VWC$_2$ [Pmm2], sheared by +3.6% between the [001] and [100] axes by PET-OMat-S (machine-learned potential) → energy relative to the unstrained structure 6.978 meV/atom, shear stress 6.174 GPa
TaVMoC3 [P3m1] by DFT-PBE → V/N 10.3 Å³ per atom
ordered SiAs$_{0.5}$P$_{0.5}$, 2D sheet, both in-plane lattice constants changed by +4% by DFT-PBE (remark: doubtful) → CBM depth below vacuum 4.22 eV
Zn$_2$Mn$_3$Cr$_3$C$_2$ [P-4m2] by r2SCAN+rVV10 → density of states within about 0.2 eV of the Fermi energy 0.488 states/eV per atom, spin polarization near the Fermi level 16.05 %, highest spin magnetic moment among all atomic sites 2.708 μ_B
anatase-type ZrO$_2$ [I4$_1$/amd] by DFT (LDA) → V/N 13.9 Å³ per atom; vs measured: ZrO2 (P21/c): volume 11.88 Å³/atom (diffraction)
Cr$_3$Li$_2$SbO$_8$ [R-3m] by DFT (r2SCAN) → highest spin magnetic moment among all atomic sites 2.910 μ_B
LiBiO3 [R32] by DFT-PBEsol → ρ 7.381 g cm⁻³, mean nearest-neighbour distance 2.024 Å, a-axis length 5.329 Å, lattice constant c 28.97 Å
MgGeO$_2$ [P4mm], at 1 GPa by DFT (LDA) → calculated E$_g$^dir 1.857 eV
TaNbBa$_2$O$_6$ [P4/mmm] by DFT-PBE → heat of formation -2.90 eV per atom
Pd$_5$Co$_2$Fe [Pm] by DFT-PBEsol → a-axis length 5.437 Å, b-axis lattice constant 2.680 Å, lattice constant c 7.313 Å, ρ 11.00 g cm⁻³, mean nearest-neighbour distance 2.562 Å, β angle of the conventional unit cell 90.14 degrees
PtHfS$_4$ [P2/m], -1.2% biaxial strain parallel to (100) by GW (G0W0@LDA) (remark: doubtful: the step to a band edge, which was taken from another method's bands, may not hold here) → calculated band gap 1.41 eV
Ga4AlPAs4 [R3m] by DFT-PBEsol → electron band mass 0.06 mₑ
NbFeBa$_2$O$_6$ [P4/mmm], at 7.5 GPa by DFT (r2SCAN) → density of states within about 0.2 eV of the Fermi energy 0.135 states/eV per atom, spin polarization near the Fermi level -45.28 %, highest spin magnetic moment among all atomic sites 3.764 μ_B
InGa2P3 [P3m1], -3.6% biaxial strain in the (11-20) plane by PET-OMAD-S (machine-learned potential) → energy relative to the unstrained structure 26.37 meV/atom, average in-plane stress (tensile positive) -5.469 GPa
Sc$_2$LuN$_3$ [Immm], +2.4% strain along [001], no Poisson relaxation by DFT-PBE → mean nearest-neighbour distance 2.289 Å, shortest N–X distance (X in the first shell) 2.279 Å, d$_{max}$ from N to its first coordination shell 2.368 Å
AlB$_2$N$_3$ [Cmc2$_1$], (010)-plane biaxial strain: +1.6%, cell clamped out of plane by DFT-PBE → electron band mass 0.91 mₑ
Fe$_4$CuCaO$_8$ [R3m] by PBE+U → density of states within about 0.4 eV of the Fermi energy 0.216 states/eV per atom, spin polarization near the Fermi level 99.56 %, highest spin magnetic moment among all atomic sites 4.020 μ_B
Sn$_5$Sb [Cm] by DFT-PBE → V/N 28.6 Å³ per atom
SnVSe$_4$ [P3m1], -2% biaxial strain parallel to (0001) by PBE+D3(BJ) → V/N 22.2 Å³ per atom
10H-ZnS by PET-OMat-S (machine-learned potential) → V/N 20.2 Å³ per atom; vs measured: volume 19.76 Å³/atom (10-layer polytype, diffraction)
GeSi$_2$O$_6$ [C222] by DFT-PBEsol → calculated E$_g$^dir 4.391 eV
MgFBr [P6$_3$/mmc], uniaxial strain ε = -1.2% along [1-100] by optB88-vdW → V/N 24.1 Å³ per atom
YSc5In2N8 [R3m], +4.5% uniaxial strain along [11-20], other dimensions held by DFT (r2SCAN) → mean nearest-neighbour distance 2.282 Å, shortest Y–X distance (X in the first shell) 2.370 Å, d$_{max}$ from Y to its first coordination shell 2.409 Å
Ge1 Mg2 S4 Zn1 [P4mm, #99], shear strain of +3% between the [100] and [001] directions by DFT (LDA) → shear stress 1.441 GPa
MnVHf [Imma], +2% strain along [001], no Poisson relaxation by LAK → density of states within about 0.2 eV of the Fermi energy 0.493 states/eV per atom
HfZr3 [P63/mmc], +0.8% biaxial strain in the (0001) plane by PET-OMAD-S (machine-learned potential) → energy relative to the unstrained structure 1.307 meV/atom, average in-plane stress (tensile positive) 1.188 GPa
MgCl2 [P42/mnm], +2% biaxial strain in the (001) plane by PBEsol+D3 → V/N 21.6 Å³ per atom; vs measured: unstrained MgCl2 (P-3m1): volume 22.68 Å³/atom (diffraction)
IrCo3 [R-3m] by DFT-PBE → heat of formation 0.08 eV per atom
ScBiSnTe$_4$ [R3m] by DFT-PBEsol (remark: doubtful: it includes the strain energy of another functional's geometry) → heat of formation -0.66 eV per atom
2H-SiC [P63mc], started as wurtzite by vdW-DF-cx → V/N 10.6 Å³ per atom; vs measured: volume 10.34 Å³/atom (diffraction)
ReMo$_3$S$_6$Se$_2$ [P3m1] by TPSS → density of states within about 0.4 eV of the Fermi energy 0.247 states/eV per atom
Zn$_3$STe$_2$ [I4/mmm] by PET-MAD-S 1.6 (machine-learned potential) → C44 28.69 GPa